{"compound": "Ca₂H(BH₄)₃", "space_group": "Pm", "method": "r2SCAN", "energy of formation [eV/atom]": -0.4}
{"compound": "La2CrO6", "space_group": "Ccce", "method": "r2SCAN", "volume [Å³/atom]": 15, "lab value": "La2CrO6 (C2/c): volume = 14.26 Å³/atom (diffraction)"}
{"compound": "K4Th3O8", "space_group": "C2/m", "method": "PBE", "energy of formation [eV/atom]": -2.8}
{"compound": "SnSi₃S₈", "space_group": "P4̄", "method": "r2SCAN+rVV10", "energy of formation [eV/atom]": -0.7}
{"compound": "CsCuUSe₃ (cesium copper uranium selenide)", "space_group": "Cmcm", "method": "r2SCAN+rVV10", "energy of formation [eV/atom]": -1.3}
{"compound": "InCr₅S₈ (indium chromium sulfide)", "space_group": "Cm", "method": "r2SCAN", "energy of formation [eV/atom]": -1.0}
{"compound": "Co₃Be₄As (cobalt beryllium arsenide)", "space_group": "R3̄m", "system": "NM calculation", "method": "r2SCAN", "energy of formation [eV/atom]": -0.1}
{"compound": "LuRh₂B₂ (lutetium rhodium boride)", "space_group": "Fddd", "method": "PBE", "net moment [μB/atom]": 0.0}
{"compound": "Li3Cr2O5", "space_group": "C2", "method": "r2SCAN+U", "computed least direct gap [eV]": 0.08}
{"compound": "CaCd2P2", "space_group": "P-3m1", "method": "r2SCAN", "energy of formation [eV/atom]": -0.7}
{"compound": "CsAu", "space_group": "Pnma", "method": "HSE06", "computed band gap [eV]": 0.8, "lab value": "CsAu (CsCl type, Pm-3m): optical gap = 2.6 eV (298 K)"}
{"compound": "Rh-Tl compound Rh₂Tl₃", "space_group": "I4/mcm", "method": "r2SCAN", "energy of formation [eV/atom]": 0.0}